PtMn5 (Cmmm) / PET-OMat-S (machine-learned potential) / lowest optical phonon frequency at Γ (imaginary shown as negative) 55.22 cm^-1
3C-SiC (F-43m) / PBEsol (remark: without LO-TO splitting) / ω_max(Γ) 786 cm^-1; vs expt.: highest zone-centre phonon = 797.5 cm⁻¹ (3C (zinc blende), 292 K, FTIR reflectance)
BaPdO3 (Pm-3m) / r2SCAN / calculated bandgap energy 0.00 eV
CuYSe2 (Pnma) / r2SCAN+D3(BJ)-ATM / hole effective mass (harmonic mean over directions) 0.493 m₀
ScZr4TaSi4 (P4/m) / rev-vdW-DF2 (remark: doubtful: it includes the strain energy of another functional's geometry) / ΔEf -0.84 eV/atom
Cu2HgSiSe3S (Cm) / MS2 (remark: doubtful: it includes the strain energy of another functional's geometry) / ΔE_mix vs. I-42m Cu2HgSiS4 and I-42m Cu2HgSiSe4 2.843 meV atom⁻¹
AgBaGe (P-6m2) / r2SCAN / ΔEf -0.45 eV/atom
PdRb2F2Cl2 (Pmm2) / HSE06 / calculated minimum direct energy gap 3.329 eV
HfPbSc2O6 (R3) / HSE06 / lowest optical phonon frequency at Γ (imaginary shown as negative) 78.62 cm^-1
NiPSe3 (C2/m) / r2SCAN (remark: not the ground state) / calculated bandgap energy 0.43 eV; vs expt.: optical gap = 1.2 eV
ordered ZrSiTe0.5Se0.5 (P4mm), +1% biaxial strain in the (110) plane / PBEsol / V/N 19.9 A^3/atom
ScInTe3 (Cmc21) / SOGGA11 / electron effective mass m* 0.49 m₀
RbPBr6 (C2/m), +3% biaxial strain in the (001) plane / MS1 / calculated minimum direct energy gap 1.198 eV
WNb2TiN4 (Pmm2) / HISS / calculated bandgap energy 0.00 eV
ordered Zr0.5Ti0.5Si (Pmn21) / PBEsol / V/N 15.9 A^3/atom
Ca2BaBr6 (P-31m), +1.2% uniaxial strain along [0001] / r2SCAN (remark: without LO-TO splitting) / ω_max(Γ) 211 cm^-1